First-principles data

Z-phase NbCrN, uniaxially strained by -1% along [001] by OFR2 → calculated VBM–CBM gap 0.00 eV
VMn3Sn2C2 (space group P3m1), with the lattice vectors of VMn3Ga2C2 by HSE → calculated VBM–CBM gap 0.00 eV
Ca2MgTeO6 (space group C2/m) by HSE → calculated VBM–CBM gap 5.09 eV
CoMo (space group Pm-3m) by HSE (remark: not the ground state) → calculated VBM–CBM gap 0.00 eV
RbMg4Bi3 (space group P4/mmm) by r²SCAN → calculated VBM–CBM gap 0.90 eV
La2Ni2ON3 (space group Fmmm) by GGA-PBEsol → calculated VBM–CBM gap 0.00 eV
YNi2Ge2 (space group I4/mmm) by HSE → calculated VBM–CBM gap 0.00 eV
MgSb2F8 (space group C2/m) by RS-DDH+SOC → calculated VBM–CBM gap 7.90 eV
W3MoS5Se3 (space group P3m1), +0.8% uniaxial strain along [11-20] by B3LYP → calculated VBM–CBM gap 1.41 eV
zinc rhodium oxide (space group Fd-3m) by DD-RSH-CAM → calculated VBM–CBM gap 3.88 eV [experiment: band gap = 2.2 eV (spinel, approximate value)]
Ca2Al4SeS7 (space group Pm) by HISS → calculated VBM–CBM gap 5.11 eV
magnesium molybdate (space group P2_1/c) by HSE → calculated VBM–CBM gap 6.12 eV [experiment: MgMoO4 (C2/m): optical gap = 4.97 eV (the energy at which the edge's Urbach tails converge, from 100 to 500 K, by optical absorption, on a single crystal)]